Calculated properties

- orthorhombic GeZrO4 [Pmmn, #59]: DFT-LDA volume 10.2 Å³ per atom; vs experiment: GeZrO4 (I41/a): volume 10.41 Å³/atom (diffraction)
- RbTiOSe [Pmm2]: DFT (PBEsol) volume 24.7 Å³ per atom
- hexagonal GaScO3 [P63/mmc, #194], +2.4% biaxial strain in the (11-20) plane: HSE06 hybrid DFT calculated smallest direct gap 4.524 eV
- W3MoS2Te6 [Pm]: rev-vdW-DF2 formation enthalpy -0.31 eV atom⁻¹
- trigonal Pb2Mn2Cs2O7 [P-3m1, #164]: PBE+U largest single-site spin moment (m_max) 3.210 μB
- wurtzite InSb [P63mc, #186], +1.5% shear strain between [0001] and [11-20]: r2SCAN meta-GGA lowest optical-branch frequency at the BZ center (negative for an imaginary mode) 31.63 cm⁻¹
- monoclinic Bi4P3Cl3 [Cm, #8]: MACE-MPA-0 (machine-learned potential) lowest optical-branch frequency at the BZ center (negative for an imaginary mode) 15.47 cm⁻¹
- CO2 [P42/mnm], at 4.5 GPa: PET-MAD-S 1.6 (machine-learned potential) lowest optical-branch frequency at the BZ center (negative for an imaginary mode) -328.1 cm⁻¹
- tetragonal Mn2Cu2AsSb [P4mm, #99], -1.2% uniaxial strain along [001]: MACE-MPA-0 (machine-learned potential) (remark: not the ground state) strain energy per atom 0.623 meV atom⁻¹, applied uniaxial stress (σ > 0 for tension) -1.026 GPa
- monoclinic Ge4SSe3 [Pm, #6], -3% biaxial strain in the (001) plane, other dimensions held: rev-vdW-DF2 calculated bandgap 0.18 eV; vs experiment: GeS0.25Se0.75 (alloy, Pnma): band gap 1.27 eV (nanostructure, diffuse reflectance)
- trigonal Al4Te2SeS [P3m1, #156]: PBE+D3(BJ) ρ 3.715 g/cc, average nearest-neighbour interatomic distance 2.519 Å, unit-cell parameter a 3.856 Å, lattice constant c 16.46 Å, mean distance d_avg of the 4 nearest atoms from the Al site 2.541 Å
- orthorhombic CuRh [Pmmn, #59]: r2SCAN meta-GGA density of states N(E) averaged over approximately E_F ± 0.4 eV 1.026 states/eV per atom